Computed values

Q: What does GFN1-xTB (tight binding) give for SiGe (space group P6_3/mmc)?
A: The N(E) within ~0.2 eV of EF is 0.496 states/eV per atom, the average Fermi velocity is 6.301 10⁵ m/s and the total-energy difference E − E_Cm is 378.7 meV/atom.

Q: What does PBE give for TaReSe4 (space group P-6m2)?
A: The magnetic moment is 0.07 μB per atom.

Q: What does PBEsol give for RuNiAgAl (space group F-43m)?
A: The cell volume per atom is 13.6 Å³ per atom.

Q: What does PBEsol give for InGaS3 (space group R3c) (-1.5% biaxial strain in the (0001) plane)?
A: The cell volume per atom is 19.5 Å³ per atom.

Task: estimate the RPBE result for GaAl3S6 (space group R3).
Answer: CBM effective mass 0.71 mₑ

Task: estimate the PBEsol result for Li3FeN2 (space group Ibam) (-1% uniaxial strain parallel to [010]).
Answer: magnetic moment 0.11 μB per atom

Task: estimate the PBE+D4 result for Ga4TeSe3 (space group P3m1) (+1.5% uniaxial strain parallel to [1-100]) (remark: doubtful: the gap is so narrow that the bands may be inverted).
Answer: CBM effective mass 0.07 mₑ

Q: What does r2SCAN give for CaTiAsBr (space group Pmm2) (remark: doubtful: it includes the strain energy of another functional's geometry)?
A: The formation energy per atom is -1.07 eV per atom.

Task: estimate the PET-OMAD-S (machine-learned potential) result for Ba2ZrTiO6 (space group P4mm) ((110) in-plane biaxial strain of -1%).
Answer: min. optical phonon freq. at Γ (imag. as negative) 88.88 cm^-1

Q: What does SevenNet-0 (machine-learned potential) give for a 2D form of SnSe2 (biaxial in-plane strain ε = +0.5%) (remark: without LO-TO splitting)?
A: The maximum zone-center phonon frequency (no LO-TO splitting) is 187 cm^-1.

Q: What does PBEsol give for TiGeSi2O8 (space group Immm)?
A: The theoretical band-gap energy is 1.59 eV.

Task: estimate the PBE+D3(BJ) result for Sn4GeS5Se5 (space group P3m1).
Answer: formation energy per atom -0.37 eV per atom

Task: estimate the PBEsol result for WS3 (space group Pm-3m).
Answer: formation energy per atom -0.05 eV per atom

Q: What does PBE give for PbSi11 (space group Cm)?
A: The ⟨d⟩ from the Pb site to its 4 NNs is 2.604 Å.

Task: estimate the LDA result for TlGaSe2 (space group I222) (remark: doubtful: it includes the strain energy of another functional's geometry).
Answer: formation energy per atom -0.31 eV per atom

Task: estimate the PBE+D3(BJ) result for Ca2Cl3Br (space group P3m1).
Answer: min. optical phonon freq. at Γ (imag. as negative) 26.72 cm^-1 and orientationally averaged electronic relative permittivity εr,∞ 2.898

Task: estimate the r2SCAN result for CuO (space group P4_2/mmc) (+1.6% biaxial (001) strain at constant perpendicular cell length) (remark: doubtful).
Answer: strain-induced change in total energy 4.606 meV/atom

Q: What does PET-MAD-S 1.6 (machine-learned potential) give for ThPt2Si2 (space group I4/mmm) ((100) in-plane biaxial strain of -3.6%)?
A: The strain-induced change in total energy is 40.26 meV/atom and the average in-plane normal stress (+ tensile, − compressive) is -10.51 GPa.

Task: estimate the PBE result for InAl2Sb3 (space group Imm2).
Answer: theoretical minimum direct band gap 0.578 eV

Task: estimate the TPSS result for cubic PbTiO3 (space group Pm-3m) (optimized from Pm-3m input geometry).
Answer: theoretical minimum direct band gap 1.618 eV

Task: estimate the PBE result for CdZnW2O8 (space group P2) (+3% biaxial (100) strain at constant perpendicular cell length).
Answer: theoretical minimum direct band gap 3.015 eV

Q: What does r2SCAN give for Co2OTe (space group P3m1)?
A: The magnetic moment is 1.00 μB per atom.

Q: What does PET-OMat-S (machine-learned potential) give for KLaTi2O6 (space group P4/mmm) ((100) in-plane biaxial strain of +3%)?
A: The strain-induced change in total energy is 21.47 meV/atom and the average in-plane normal stress (+ tensile, − compressive) is 8.819 GPa.

Q: What does PBE give for Nd2Fe4Co13 (space group R3m)?
A: The cell volume per atom is 13.2 Å³ per atom.

Q: What does PET-MAD-S 1.6 (machine-learned potential) give for naquite (FeSi) ((111) in-plane biaxial strain of +1%)?
A: The min. optical phonon freq. at Γ (imag. as negative) is 202.5 cm^-1.

Task: estimate the PBEsol result for Sn4Ge3Si5 (space group Cm).
Answer: a 10.15 Å, lattice parameter b 4.134 Å, c-axis lattice parameter 16.04 Å, density 4.333 g/cm3, average nearest-neighbour interatomic distance 2.470 Å and lattice parameter β (conventional cell) 108.4 deg

Task: estimate the LDA result for PbSi2Ge3 (space group I-4m2).
Answer: formation energy per atom 0.17 eV per atom

Q: What does optB86b-vdW give for TiNi2AuZn2 (space group P4mm) (-2.4% biaxial strain in the (100) plane)?
A: The N(E) within ~0.2 eV of EF is 0.708 states/eV per atom.

Task: estimate the PBEsol result for NbMo5N6 (space group C2/m).
Answer: N(E) within ~0.4 eV of EF 0.438 states/eV per atom

Q: What does PBE give for Pt4Ni2Ge2Si (space group Amm2) ((001) in-plane biaxial strain of -3%)?
A: The N(E) within ~0.2 eV of EF is 0.230 states/eV per atom.

Measurements on YNi2P2 (I4/mmm) find a = 3.859, c = 9.332 Å (powder).
Q: What does PBEsol give for YNi2P2 (space group I4/mmm)?
A: The density is 6.528 g/cm3, the average nearest-neighbour interatomic distance is 2.387 Å, the a is 3.830 Å, the c-axis lattice parameter is 9.304 Å and the ⟨d⟩ from the P site to its 5 NNs is 2.258 Å.

Measurements on MgI2 (P-3m1) find a volume of 34.18 Å³/atom (150 K, diffraction).
Q: What does CHGNet 0.3.0+D3(BJ) (machine-learned potential) give for CdI2-type MgI2 (space group P-3m1)?
A: The cell volume per atom is 33.2 Å³ per atom.